Relaxed structures from a DFT study of interstitial Mo in BP (F-43m); neutral

They can include metastable forms, forms that only their symmetry keeps from distorting, and reference structures, such as a clean host or a free molecule. Many lattices were held, and may come from another functional.

A supercell with the defect (108 B, 1 Mo and 108 P atoms), relaxed in r2SCAN:
217
Lattice="0 13.5962 0 -13.5962 0 0 0 0 13.5962" pbc="T T T"
B -6.794 2.265 0.003
B -2.297 2.291 0.007
B -4.541 4.542 0.001
B -0.042 4.581 0.023
B -11.328 6.8 0.002
B -6.791 6.802 0
B -2.278 6.814 0.002
B -13.593 9.063 0.002
B -9.05 9.052 0.002
B -11.294 11.277 0.041
B -6.787 11.319 -0.001
B -9.016 13.573 0.041
B -11.358 2.438 0.149
B -0.055 13.541 0.055
P -3.41 1.136 1.137
P -5.666 3.402 1.135
P -1.145 3.408 1.137
P -12.468 5.681 1.148
P -7.92 5.672 1.135
P -3.404 5.671 1.134
P -10.194 7.928 1.137
P -5.663 7.933 1.134
P -1.135 7.934 1.136
P -7.927 10.194 1.135
P -3.402 10.192 1.133
P -10.189 12.459 1.145
P -5.662 12.46 1.134
P -7.907 1.13 1.157
P -10.136 3.422 1.179
P -12.456 10.176 1.155
P -1.156 12.44 1.156
P -12.47 1.175 1.292
B -2.277 0.009 2.274
B -9.032 2.263 2.295
B -4.537 2.268 2.271
B -0.041 2.303 2.319
B -11.329 4.544 2.28
B -6.794 4.534 2.27
B -2.273 4.538 2.268
B -9.061 6.798 2.268
B -4.533 6.802 2.268
B 0.001 6.809 2.277
B -11.326 9.051 2.28
B -6.796 9.064 2.267
B -2.265 9.066 2.267
B -13.588 11.322 2.277
B -9.058 11.328 2.273
B -4.53 11.329 2.265
B -11.306 13.589 2.297
B -6.782 13.594 2.278
P -10.18 1.134 3.417
P -5.66 1.133 3.407
P -1.155 1.14 3.42
P -12.468 3.419 3.42
P -7.915 3.402 3.416
P -3.404 3.402 3.403
P -10.196 5.671 3.407
P -5.664 5.668 3.401
P -1.135 5.669 3.402
P -12.462 7.93 3.409
P -7.929 7.931 3.4
P -3.399 7.933 3.4
P -10.195 10.194 3.404
P -5.664 10.196 3.399
P -1.133 10.194 3.404
P -12.46 12.459 3.41
P -7.925 12.462 3.404
P -3.404 12.463 3.402
B -9.054 -0.001 4.541
B -4.533 0.001 4.534
B -0.003 0.003 4.533
B -11.33 2.269 4.536
B -6.788 2.267 4.541
B -2.28 2.27 4.545
B -9.061 4.534 4.535
B -4.534 4.535 4.534
B -0.002 4.546 4.545
B -11.33 6.8 4.535
B -6.798 6.799 4.533
B -2.267 6.8 4.532
B -9.061 9.062 4.533
B -4.532 9.065 4.531
B 0.001 9.062 4.532
B -11.328 11.325 4.536
B -6.794 11.328 4.533
B -2.267 11.331 4.53
P -12.465 1.134 5.666
P -7.925 1.134 5.666
P -3.409 1.134 5.667
P -10.197 3.403 5.665
P -5.663 3.401 5.669
P -1.137 3.403 5.669
P -12.465 5.676 5.667
P -7.931 5.667 5.667
P -3.4 5.667 5.665
P -10.196 7.927 5.663
P -5.665 7.931 5.665
P -1.134 7.933 5.663
P -12.464 10.189 5.66
P -7.928 10.195 5.664
P -3.4 10.197 5.664
P -10.194 12.461 5.666
P -5.663 12.462 5.663
P -1.136 12.462 5.662
B -6.794 0 6.791
B -2.277 0.001 6.787
B -9.059 2.267 6.792
B -4.535 2.267 6.796
B -0.002 2.268 6.796
B -11.332 4.545 6.789
B -6.799 4.533 6.798
B -2.268 4.535 6.798
B -9.063 6.798 6.799
B -4.533 6.799 6.797
B 0 6.806 6.794
B -11.329 9.055 6.788
B -6.797 9.063 6.798
B -2.268 9.064 6.794
B -9.062 11.326 6.794
B -4.532 11.329 6.796
B -0.003 11.318 6.782
B -11.331 13.594 6.793
P -10.191 1.134 7.919
P -5.667 1.132 7.92
P -1.148 1.128 7.916
P -12.463 3.417 7.915
P -7.932 3.398 7.93
P -3.407 3.401 7.925
P -10.198 5.666 7.932
P -5.667 5.665 7.929
P -1.136 5.676 7.924
P -12.463 7.93 7.924
P -7.93 7.929 7.931
P -3.401 7.932 7.928
P -10.194 10.18 7.915
P -5.665 10.196 7.929
P -1.134 10.192 7.925
P -12.466 12.439 7.907
P -7.924 12.461 7.92
P -3.402 12.462 7.927
B -9.052 0.002 9.044
B -11.32 2.29 9.027
B -11.333 11.301 9.032
B -4.545 13.595 9.05
B -0.023 13.555 9.016
B -6.789 2.264 9.051
B -2.28 2.268 9.052
B -9.067 4.529 9.067
B -4.535 4.535 9.062
B -13.594 4.553 9.052
B -11.329 6.805 9.059
B -6.798 6.797 9.063
B -2.27 6.802 9.062
B -9.062 9.061 9.061
B -4.534 9.063 9.061
B -0.001 9.055 9.054
B -6.799 11.328 9.061
B -2.269 11.323 9.058
P -12.548 1.187 10.032
P -10.174 12.417 10.136
P -7.915 1.133 10.179
P -3.421 1.128 10.177
P -10.202 3.395 10.201
P -5.666 3.399 10.193
P -1.179 3.46 10.174
P -12.462 5.678 10.191
P -7.93 5.665 10.198
P -3.417 5.681 10.194
P -10.193 7.931 10.197
P -5.669 7.933 10.195
P -1.135 7.93 10.194
P -12.462 10.179 10.18
P -7.925 10.189 10.195
P -3.403 10.192 10.194
P -5.669 12.459 10.193
P -1.137 12.451 10.188
B -0.149 2.239 11.159
B -9.027 2.276 11.306
B -4.536 2.266 11.327
B -6.792 4.537 11.329
B -11.306 4.569 11.32
B -2.295 4.564 11.333
B -9.051 6.807 11.332
B -4.541 6.809 11.329
B -0.003 6.803 11.331
B -11.327 9.06 11.33
B -6.796 9.061 11.329
B -2.271 9.06 11.328
B -9.053 11.316 11.328
B -4.545 11.316 11.326
B -0.007 11.3 11.305
B -6.796 13.594 11.328
B -2.319 13.555 11.294
B -11.158 13.447 11.358
P -10.032 1.048 12.409
Mo -12.446 1.15 12.446
P -1.292 1.126 12.421
P -5.666 1.131 12.462
P -7.919 3.405 12.462
P -3.417 3.417 12.462
P -12.41 3.564 12.548
P -10.179 5.681 12.463
P -5.666 5.672 12.463
P -1.158 5.689 12.466
P -12.462 7.931 12.465
P -7.92 7.929 12.464
P -3.407 7.936 12.463
P -10.177 10.176 12.468
P -5.667 10.187 12.462
P -1.137 10.187 12.46
P -12.421 12.305 12.47
P -7.916 12.448 12.468
P -3.42 12.442 12.456
B -9.044 4.545 13.594
B -4.534 9.064 13.595
B -2.275 11.319 13.587
B -4.534 13.594 13.593

A supercell with the defect (32 B, 1 Mo and 32 P atoms), relaxed in HSE06 with r2SCAN's correction to the forces for the k-mesh:
65
Lattice="0 9.0329 0 -9.0329 0 0 0 0 9.0329" pbc="T T T"
B -2.303 2.289 0.033
B -0.014 4.555 0.033
B -6.758 6.758 0.005
B -4.476 8.996 0.014
B -0.052 8.981 0.045
B -6.6 2.223 0.16
P -3.399 1.128 1.146
P -1.13 3.389 1.135
P -3.384 5.648 1.128
P -7.903 5.656 1.149
P -5.644 7.896 1.131
P -5.63 3.453 1.173
P -1.151 7.886 1.154
P -7.859 1.12 1.278
B -2.265 0.009 2.258
B -4.52 2.26 2.257
B -0.006 2.276 2.275
B -6.779 4.549 2.28
B -2.258 4.517 2.258
B -9.025 6.776 2.262
B -4.515 6.774 2.258
B -6.743 8.995 2.306
P -5.623 1.128 3.392
P -1.152 1.13 3.376
P -7.904 3.4 3.386
P -3.403 3.384 3.379
P -1.129 5.647 3.385
P -5.648 5.654 3.403
P -7.906 7.885 3.4
P -3.388 7.904 3.387
B -4.499 0.005 4.513
B -6.75 2.272 4.481
B -2.281 2.255 4.486
B -9.029 4.521 4.497
B -4.521 4.512 4.52
B -6.775 6.774 4.521
B -2.259 6.774 4.514
B -0.037 9.018 4.476
P -7.842 1.049 5.483
P -3.389 1.129 5.635
P -1.173 3.402 5.584
P -7.905 5.639 5.623
P -3.38 5.63 5.647
P -5.587 7.862 5.633
P -1.137 7.902 5.643
P -5.653 3.381 5.652
B -6.809 8.893 6.597
B -0.036 6.727 6.742
B -4.485 2.283 6.765
B -0.145 2.426 6.799
B -6.764 4.548 6.751
B -2.259 4.514 6.774
B -4.488 6.752 6.778
B -2.278 9.025 6.756
P -7.991 3.542 7.835
Mo -7.87 1.154 7.873
P -1.277 1.161 7.915
P -3.392 3.41 7.904
P -5.635 5.645 7.903
P -1.146 5.634 7.904
P -7.927 7.756 7.874
P -3.377 7.88 7.903
P -5.486 1.197 7.997
B -4.51 4.538 9.028
B -2.254 6.772 9.025

A supercell with the defect (32 B, 1 Mo and 32 P atoms), relaxed in HSE06 with r2SCAN's correction to the forces for the k-mesh:
65
Lattice="0 9.0329 0 -9.0329 0 0 0 0 9.0329" pbc="T T T"
B -2.287 2.28 0.019
B -0.024 4.554 0.022
B -6.751 6.743 0.02
B -4.482 9.012 0.021
B -6.718 2.337 0.089
B -0.076 8.944 0.054
P -3.388 1.128 1.148
P -1.132 3.387 1.132
P -7.905 5.646 1.148
P -3.387 5.647 1.129
P -5.646 7.902 1.131
P -5.611 3.418 1.158
P -1.163 7.875 1.167
P -7.893 1.141 1.28
B -2.267 0.007 2.269
B -4.506 2.255 2.264
B -0.023 2.281 2.29
B -6.778 4.525 2.262
B -2.257 4.518 2.256
B -9.026 6.769 2.266
B -4.516 6.777 2.256
B -6.751 9.012 2.29
P -5.629 1.128 3.387
P -1.148 1.128 3.391
P -7.906 3.404 3.386
P -3.389 3.385 3.389
P -5.649 5.642 3.386
P -1.129 5.644 3.389
P -7.906 7.885 3.39
P -3.391 7.904 3.391
B -4.51 0.006 4.508
B -6.75 2.285 4.479
B -2.266 2.254 4.507
B -9.026 4.526 4.506
B -4.516 4.518 4.515
B -6.779 6.764 4.505
B -2.257 6.777 4.515
B -0.019 9.014 4.485
P -7.9 1.132 5.497
P -3.391 1.128 5.629
P -5.646 3.388 5.646
P -1.162 3.418 5.615
P -7.905 5.642 5.629
P -3.389 5.644 5.648
P -5.62 7.866 5.614
P -1.132 7.901 5.645
B -0.072 2.333 6.7
B -0.02 6.743 6.749
B -6.683 8.979 6.696
B -2.293 9.011 6.748
B -4.482 2.284 6.752
B -6.753 4.548 6.753
B -2.265 4.527 6.779
B -4.508 6.766 6.778
Mo -7.903 1.128 7.905
P -5.497 1.116 7.892
P -1.28 1.123 7.9
P -3.387 3.404 7.905
P -7.91 3.536 7.91
P -5.63 5.643 7.905
P -1.148 5.646 7.905
P -7.918 7.753 7.917
P -3.39 7.885 7.905
B -4.503 4.528 9.026
B -2.264 6.771 9.027

A supercell with the defect (32 B, 1 Mo and 32 P atoms), relaxed in PBEsol with r2SCAN's correction to the forces for the k-mesh:
65
Lattice="0 9.0421 0 -9.0421 0 0 0 0 9.0421" pbc="T T T"
B -2.305 2.292 0.034
B -0.012 4.558 0.036
B -6.764 6.766 0.006
B -4.482 9.003 0.012
B -0.055 8.988 0.049
B -6.608 2.227 0.165
P -3.405 1.129 1.145
P -1.133 3.392 1.137
P -3.386 5.654 1.13
P -5.65 7.904 1.133
P -5.637 3.46 1.174
P -7.911 5.663 1.152
P -1.153 7.893 1.156
P -7.87 1.121 1.281
B -2.27 0.008 2.26
B -4.526 2.262 2.256
B -0.008 2.279 2.276
B -2.261 4.522 2.26
B -6.785 4.556 2.284
B -9.035 6.784 2.266
B -4.519 6.781 2.26
B -6.75 9.004 2.308
P -5.629 1.13 3.395
P -1.155 1.132 3.379
P -7.913 3.404 3.388
P -3.409 3.388 3.379
P -5.653 5.662 3.409
P -1.131 5.653 3.389
P -7.914 7.894 3.405
P -3.392 7.911 3.389
B -4.503 0.006 4.516
B -6.757 2.277 4.486
B -2.286 2.258 4.488
B -9.037 4.527 4.501
B -4.525 4.517 4.524
B -6.781 6.784 4.527
B -2.262 6.781 4.518
B -0.039 9.029 4.482
P -7.849 1.051 5.489
P -3.391 1.129 5.64
P -1.174 3.405 5.586
P -7.912 5.646 5.629
P -5.589 7.87 5.639
P -1.139 7.909 5.648
P -5.657 3.385 5.657
P -3.381 5.634 5.652
B -6.813 8.896 6.606
B -0.036 6.735 6.748
B -4.49 2.285 6.769
B -0.151 2.427 6.805
B -2.258 4.517 6.781
B -6.768 4.552 6.758
B -4.49 6.757 6.785
B -2.279 9.033 6.762
P -7.997 3.546 7.843
Mo -7.879 1.155 7.881
P -1.279 1.161 7.923
P -3.395 3.413 7.911
P -1.145 5.638 7.913
P -5.64 5.652 7.912
P -7.934 7.764 7.884
P -3.379 7.886 7.911
P -5.492 1.199 8.002
B -4.514 4.543 9.036
B -2.256 6.777 9.034

A supercell with the defect (32 B, 1 Mo and 32 P atoms), relaxed in PBEsol with r2SCAN's correction to the forces for the k-mesh:
65
Lattice="0 9.0421 0 -9.0421 0 0 0 0 9.0421" pbc="T T T"
B -2.289 2.283 0.02
B -0.024 4.557 0.023
B -6.757 6.751 0.022
B -4.487 9.02 0.022
B -6.717 2.34 0.088
B -0.077 8.954 0.062
P -3.391 1.129 1.149
P -1.134 3.392 1.134
P -7.913 5.651 1.149
P -3.39 5.652 1.131
P -5.65 7.908 1.134
P -5.616 3.423 1.16
P -1.165 7.882 1.168
P -7.903 1.139 1.282
B -2.27 0.007 2.271
B -4.51 2.257 2.267
B -0.023 2.284 2.291
B -6.786 4.53 2.265
B -2.259 4.522 2.259
B -9.036 6.776 2.268
B -4.52 6.783 2.259
B -6.757 9.02 2.291
P -5.635 1.129 3.391
P -1.15 1.129 3.394
P -7.914 3.407 3.39
P -3.393 3.389 3.392
P -5.654 5.648 3.39
P -1.131 5.65 3.392
P -7.914 7.893 3.393
P -3.394 7.911 3.394
B -4.514 0.007 4.512
B -6.756 2.287 4.485
B -2.269 2.257 4.511
B -9.036 4.531 4.51
B -4.52 4.522 4.52
B -6.786 6.771 4.509
B -2.259 6.784 4.52
B -0.02 9.022 4.49
P -7.911 1.134 5.503
P -3.394 1.129 5.635
P -1.165 3.423 5.62
P -7.913 5.648 5.635
P -5.624 7.874 5.619
P -5.651 3.392 5.651
P -3.392 5.65 5.653
P -1.134 7.908 5.65
B -0.076 2.339 6.703
B -6.691 8.981 6.702
B -4.488 2.287 6.758
B -2.268 4.532 6.785
B -6.758 4.552 6.759
B -4.512 6.774 6.785
B -0.021 6.751 6.756
B -2.294 9.019 6.755
Mo -7.91 1.129 7.913
P -5.502 1.119 7.904
P -1.281 1.127 7.908
P -3.39 3.408 7.913
P -7.918 3.539 7.915
P -5.635 5.649 7.913
P -1.149 5.652 7.913
P -7.923 7.76 7.924
P -3.393 7.893 7.913
B -4.508 4.533 9.035
B -2.267 6.777 9.035
